First-principles data

According to r2SCAN+rVV10, Ta2NbP3 [Ima2] (remark: doubtful: it includes the strain energy of another functional's geometry) has an enthalpy of formation of -0.46 eV atom⁻¹. According to PET-MAD-S 1.6 (machine-learned potential), LuS [P6_3/mmc, #194] has an enthalpy of formation of -2.01 eV atom⁻¹. In the lab, LuS (Fm-3m) shows a formation enthalpy of -416.6 kJ/mol (powder, 298 K, Knudsen effusion mass spectrometry with Gibbs-Duhem integration). According to SevenNet-0 (machine-learned potential), LaZnSn [Ima2] (remark: doubtful: it relaxed to a cell whose proportions differ from the given one's by over 8%) has an enthalpy of formation of -0.62 eV atom⁻¹. According to GGA-PBE, CaLa3In4 [I4mm] has an enthalpy of formation of -0.51 eV atom⁻¹. At the WC level, FePt3Pd2 [Pmmm, #47] (remark: doubtful: it includes the strain energy of another functional's geometry) shows an enthalpy of formation of -0.10 eV atom⁻¹. According to PBE+D3(BJ), Mg2Sn3O5 [I-4m2, #119] (remark: doubtful: it includes the strain energy of another functional's geometry) has an enthalpy of formation of -1.63 eV atom⁻¹. According to SevenNet-0 (machine-learned potential), GaAlNSb [P3m1, #156] (remark: doubtful: it relaxed to a cell whose proportions differ from the given one's by over 8%) has an enthalpy of formation of -0.07 eV atom⁻¹. At the GGA-PBEsol level, Ag5CuSn2 [Pmm2, #25] (remark: doubtful: it includes the strain energy of another functional's geometry) shows an enthalpy of formation of -0.01 eV atom⁻¹. According to SevenNet-0 (machine-learned potential), Tl2RbBiI6 [Fm-3m, #225] has an enthalpy of formation of -0.73 eV atom⁻¹. At the SevenNet-0+D3(BJ) (machine-learned potential) level, GaAl3O6 [R-3, #148] (R-3 order with 12% unlike pairs) shows an enthalpy of formation of -2.83 eV atom⁻¹. According to PET-MAD-S 1.6 (machine-learned potential), RbBr2F [P4/mmm, #123] has an enthalpy of formation of -1.59 eV atom⁻¹. At the r2SCAN meta-GGA level, Ta2AsP [Imm2, #44] shows an enthalpy of formation of -0.82 eV atom⁻¹. According to GGA-PBE, Cd2Zn3O5 [R3m, #160] has an enthalpy of formation of -1.22 eV atom⁻¹. According to GGA-PBE, GaAl3P2Sb2 [R3m] has an enthalpy of formation of -0.27 eV atom⁻¹. According to GGA-PBEsol, LaBiSc2O6 [P-3m1, #164] has an enthalpy of formation of -2.96 eV atom⁻¹. At the r2SCAN+D3(BJ) level, NaBH4 [Cmcm, #63] (remark: doubtful: it includes the strain energy of another functional's geometry) shows an enthalpy of formation of -0.37 eV atom⁻¹. As measured, NaBH4 (cubic, Fm-3m) has a formation enthalpy of -192 kJ/mol. At the PBEsol+D3 level, CdHg2S3 [Cm, #8] shows an enthalpy of formation of -0.46 eV atom⁻¹. At the r2SCAN meta-GGA level, ZnTiCSe [R3m, #160] shows an enthalpy of formation of -0.14 eV atom⁻¹. According to PET-OMat-S (machine-learned potential), Al5P2As3 [Cm, #8] has an enthalpy of formation of -0.54 eV atom⁻¹. At the GGA-PBEsol level, Fe3GaN [Pm-3m, #221] shows an enthalpy of formation of -0.29 eV atom⁻¹. According to RPBE, Li4ZrS3O [Cmc2_1, #36] (remark: doubtful: it includes the strain energy of another functional's geometry) has an enthalpy of formation of -1.61 eV atom⁻¹. According to PET-MAD-S 1.6 (machine-learned potential), AgCuSn [I4/mmm] has an enthalpy of formation of 0.09 eV atom⁻¹. At the GGA-PBEsol level, LiBiV2O7 [C2, #5] shows an enthalpy of formation of -2.19 eV atom⁻¹. According to GGA-PBE, Sr2ZrSnO6 [P4/mcc, #124] has an enthalpy of formation of -2.77 eV atom⁻¹.